{"formula": "Cd2AsI", "sg": "I-42d", "xc": "r2SCAN+rVV10", "volume [Å³/atom]": 33}
{"formula": "Al2AuHgMg3LiO8", "sg": "P2/m, No. 10", "xc": "r2SCAN+rVV10", "volume [Å³/atom]": 10}
{"formula": "GeAs", "sg": "P63/mmc, No. 194", "xc": "HSE06+D3", "volume [Å³/atom]": 23}
{"formula": "InCs3As2", "sg": "Pbca, No. 61", "xc": "r2SCAN+rVV10", "volume [Å³/atom]": 41}
{"formula": "Pb3As2", "sg": "R-3m, No. 166", "xc": "rev-vdW-DF2", "volume [Å³/atom]": 28}
{"formula": "In4TeSe2", "sg": "Pnnm, No. 58", "xc": "r2SCAN+rVV10", "volume [Å³/atom]": 29}
{"formula": "Cd4Hg2KCsTe7", "sg": "Cmm2, No. 35", "xc": "hybrid DFT (HSE06)", "volume [Å³/atom]": 37}
{"formula": "CuSnF6", "sg": "P-1", "expt.": "volume = 13.44 Å³/atom (diffraction)", "xc": "r2SCAN+U", "volume [Å³/atom]": 13}